First-principles data

DFT-PBEsol run on MgHfAgTl (F-43m) (remark: without LO-TO splitting) finished: highest-frequency Γ mode without LO–TO splitting = 240 1/cm
SevenNet-l3i5 (machine-learned potential) run on orthorhombic ZrTeO4 (Cmmm, no. 65) (remark: without LO-TO splitting) finished: highest-frequency Γ mode without LO–TO splitting = 621 1/cm
PET-OMat-S (machine-learned potential) run on cubic LiSnBi (F-43m, no. 216) (remark: without LO-TO splitting) finished: highest-frequency Γ mode without LO–TO splitting = 145 1/cm
PET-OMat-S (machine-learned potential) run on PbCdSeTe (R3m) (remark: without LO-TO splitting) finished: highest-frequency Γ mode without LO–TO splitting = 126 1/cm
DFT-PBEsol run on orthorhombic Ga3PAsSb (Imm2, no. 44) (remark: without LO-TO splitting) finished: highest-frequency Γ mode without LO–TO splitting = 331 1/cm
EDIP (force field) run on cubic elemental silicon (Ia-3, no. 206), +3% equibiaxial strain in (001) (remark: without LO-TO splitting) finished: highest-frequency Γ mode without LO–TO splitting = 565 1/cm; vs experiment: unstrained Si (diamond cubic, Fd-3m): highest zone-centre phonon = 520 cm⁻¹ (single crystal, micro-Raman)
SevenNet-l3i5 (machine-learned potential) run on RbAgGeF6 (P3m1) (remark: without LO-TO splitting) finished: highest-frequency Γ mode without LO–TO splitting = 561 1/cm
r²SCAN+rVV10 run on trigonal titanium disulphide (P-3m1, no. 164), ε_biax = +2.4% in the (0001) plane, all other strains zero (remark: without LO-TO splitting) finished: highest-frequency Γ mode without LO–TO splitting = 356 1/cm